We ran r2SCAN0 on Ni3Sn-type lanthanum trialuminide (P6_3/mmc) and found that its average volume per atom is 22.3 Å³ per atom.

When C14 NbMn2 is calculated with vdW-DF3-opt2, the average volume per atom is 12.9 Å³ per atom.

We ran rVV10 on strontium magnesium fluoride (P2_1) and found that its average volume per atom is 13.5 Å³ per atom. Measurements on SrMgF4 (P21) find a volume of 13.31 Å³/atom (298 K, diffraction).

When Na2CdSnS4 (C2) is calculated with r2SCAN0, the average volume per atom is 26.4 Å³ per atom.

When TlCuSe2 (I-42d) is calculated with vdW-DF3-opt2, the average volume per atom is 26.0 Å³ per atom. In the lab, TlCuSe2 (I-42d) shows a volume of 24.81 Å³/atom (diffraction).

When chalcopyrite AgFeSe2 is calculated with vdW-DF2, the average volume per atom is 26.6 Å³ per atom.

When Ba4Ru3O10 (Cmce) is calculated with rVV10, the average volume per atom is 15.2 Å³ per atom.

When B1 cesium hydride is calculated with r2SCANh, the average volume per atom is 32.4 Å³ per atom. In the lab, it shows a volume of 32.40 Å³/atom (diffraction).

When Li2Pd3B (P4_332) is calculated with BEEF-vdW, the average volume per atom is 13.5 Å³ per atom. As measured, it has a volume of 12.83 Å³/atom (diffraction).

We ran DFT-HSE06 on alpha-diniobium carbide (Pnma) and found that its average volume per atom is 13.8 Å³ per atom.

When CaC2 (I4/mmm) is calculated with vdW-DF2, the average volume per atom is 16.6 Å³ per atom. When CaC2 (P-1) is measured, the volume is 16.32 Å³/atom (diffraction).

When Rh2TiSn (I4/mmm) is calculated with revPBE, the average volume per atom is 16.1 Å³ per atom.

We ran PBE0 on Bi2ZnB2O7 (Pba2) and found that its average volume per atom is 12.2 Å³ per atom. Experiment gives Bi2ZnB2O7 (Pba2) a volume of 12.13 Å³/atom (293 K, diffraction).

When GdAg2 (I4/mmm) is calculated with DFT-PBEsol, the average volume per atom is 21.0 Å³ per atom. Measurements on it find a volume of 21.84 Å³/atom (diffraction).

We ran PBE0 on cobalt monoboride (Pnma) and found that its average volume per atom is 7.4 Å³ per atom. As measured, it has a volume of 7.86 Å³/atom (diffraction).

When hexagonal phosphorus pentoxide is calculated with r2SCAN+rVV10, the average volume per atom is 13.6 Å³ per atom. As measured, it has a volume of 14.48 Å³/atom (diffraction).